crystal & space group & case & functional & remark & result & lab value \\
\hline
B1 MgS (001) surface & - & 10.4 Å thick film & DFT (PBEsol) & - & calculated smallest direct gap 3.161 eV & - \\
anti-rutile Ti$_2$N & - & - & DFT (PBE) & - & volume 12 Å³ per atom & volume 12.37 Å³/atom (diffraction) \\
Mg$_2$ZnCl$_6$ & - & $\mathrm{Br_{Cl}}$ center (next to 1 Mg and 2 Zn) in a sheet, 1/18 substitution & DFT (PBE) & - & calculated widest gap near the Fermi level 4.548 eV; calculated gap between filled and empty levels 4.548 eV & - \\
Ga$_2$InP$_3$ & P3m1, trigonal & $\mathrm{Ge_{Ga}}$ center (site 1 of 2), 1/8 substitution & MS2 & doubtful: the moment doesn't fit the electron count, so bands are partly filled on this k-mesh & net spin moment of the cell 0.667 μB; largest spin moment on one atom 0.080 μB & - \\
cotunnite-type CaF$_2$ (001) surface & - & 3.5 Å thick film & DFT (LDA) & - & electron affinity 2.0 eV & - \\
TiNbO$_4$ (100) surface & Imm2, orthorhombic & 7.8 Å thick film & DFT (r2SCAN) & doubtful: it includes the strain energy of another functional's geometry & surface energy 0.6 J/m² & - \\
Si$_3$CGe$_2$ (11$\bar{2}$0) surface & P3m1, trigonal & 5.4 Å thick film & PET-OMat-S (machine-learned potential) & - & surface energy 0.7 J/m² & - \\
PdNiGeSi (110) surface & Pmm2, orthorhombic & 4.7 Å thick film & DFT (PBEsol) & - & work function 4.8 eV & - \\
Mg$_3$Au & P6$_3$/mmc, hexagonal & - & DFT (PBEsol) & - & density of states within about 0.4 eV of the Fermi level 0.305 states/eV per atom & - \\
RuNiAl2 & P4/mmm & (110) surface, 10.5 Å film & DFT (LDA) & - & calculated band gap 0.0 eV & - \\
ScAlN2 & Cm & - & DFT (r2SCAN) & - & density 4.198 g/cm³; mean distance to the nearest neighbour 2.087 Å; lattice constant a 15.72 Å; lattice constant b 3.035 Å; lattice constant c 5.269 Å; β of the conventional cell 109.4 ° & - \\
In3Ga2P3As2 & Imm2 & (100) surface, 4.1 Å film & DFT (PBE) & - & surface energy 0.4 J/m² & - \\